Simulation summary

r2SCAN predicts that the (100) surface of CoNiAl2 (space group P21) (9.1 Å film) has a mean distance to the nearest neighbour of 2.368 Å, a distance between the film's outermost nuclei of 7.545 Å and a shortest distance between two atoms of 2.322 Å.

r2SCAN predicts that a PtCuAl4(11-20) slab (space group R-3m) (slab thickness = 6.2 Å) has a mean distance to the nearest neighbour of 2.459 Å, a distance between the film's outermost nuclei of 4.079 Å and a shortest distance between two atoms of 2.427 Å.

r2SCAN gives ScInN2 (space group R-3m) a hole mass (harmonic mean over directions) of 0.431 m_e.

PBE gives CaMgWMoO8 (space group I-4) a formation energy of -2.4 eV per atom.

PW91 predicts that Cs2HI (space group P4/mbm) (remark: doubtful: it includes the strain energy of another functional's geometry) has a formation energy of -0.9 eV per atom.

MEAM (force field) predicts that a MnFe5(100) slab (space group P2/m) (slab thickness = 7.2 Å) has a surface energy of 2.3 J/m².

When Pd (Fm-3m) is measured, the volume is 14.75 Å³/atom (diffraction). PBE predicts that Pd (palladium) has a volume of 15 Å³ per atom.

PBEsol gives a MnWSi2(010) slab (space group Amm2) (slab thickness = 7.5 Å) (remark: doubtful) a mean distance to the nearest neighbour of 2.356 Å, a distance between the film's outermost nuclei of 6.169 Å and a shortest distance between two atoms of 2.310 Å.